{"formula": "FeTaF6", "sg": "No. 225", "case": "-2% uniaxial strain along [001]", "xc": "TM", "density of states within about 0.2 eV of the Fermi level [states/eV per atom]": 0.350, "spin polarisation near the Fermi level [%]": -100, "largest spin moment on one atom [μB]": 3.451}
{"formula": "Al2S2ClBr", "sg": "Cm", "case": "+1.2% biaxial strain in the (010) plane", "xc": "rVV10", "energy relative to the unstrained cell [meV/atom]": 0.582, "mean in-plane stress, positive in tension [GPa]": 0.384}
{"formula": "CdZn4S5", "sg": "No. 160", "case": "+1.8% shear strain between [0001] and [11-20]", "experiment": "CdZn4S5 (alloy, F-43m): band gap = 3.25 eV (film, 190 nm, optical absorption)", "xc": "optB86b-vdW", "calculated smallest direct gap [eV]": 1.502}
{"formula": "Zr4C3O", "sg": "Pm-3m", "xc": "MS2", "density of states within about 0.4 eV of the Fermi level [states/eV per atom]": 0.255}
{"formula": "K2SnH6", "sg": "P-3m1", "xc": "rMS-RPBEl", "mean electron effective mass [m_e]": 0.43}
{"formula": "beta-tin", "sg": "No. 141", "xc": "HSE06 hybrid DFT", "lowest optical phonon at the zone centre (negative if imaginary) [cm⁻¹]": 47.38}
{"formula": "ZrVSn", "sg": "No. 129", "xc": "PET-MAD-S 1.6 (machine-learned potential)", "volume [Å³/atom]": 19.8}
{"formula": "Lu3TlC", "sg": "Pm-3m", "case": "on the lattice of La3TlC", "xc": "rev-vdW-DF2", "lowest optical phonon at the zone centre (negative if imaginary) [cm⁻¹]": -36.17}
{"formula": "Ba2CdF6", "sg": "No. 164", "case": "on the lattice of Ba2MgF6", "xc": "HSE06 hybrid DFT", "calculated band gap [eV]": 7.55}
{"formula": "TaZn2Al", "sg": "No. 123", "xc": "PET-OMAD-S (machine-learned potential)", "shear modulus (Hill average) [GPa]": 74.90, "Young's modulus (Hill average) [GPa]": 190.4, "elastic constant C11 [GPa]": 223.8, "elastic constant C12 [GPa]": 94.45, "elastic constant C13 [GPa]": 98.79, "elastic constant C33 [GPa]": 215.1}
{"formula": "InAuSn", "sg": "No. 216", "case": "on the lattice of InNiSn", "xc": "HSE06 hybrid DFT", "calculated band gap [eV]": 0.00}
{"formula": "Hf2CSb", "sg": "P63/mmc", "xc": "DFT (PBEsol)", "remark": "without LO-TO splitting", "highest zone-center phonon frequency [cm-1]": 582}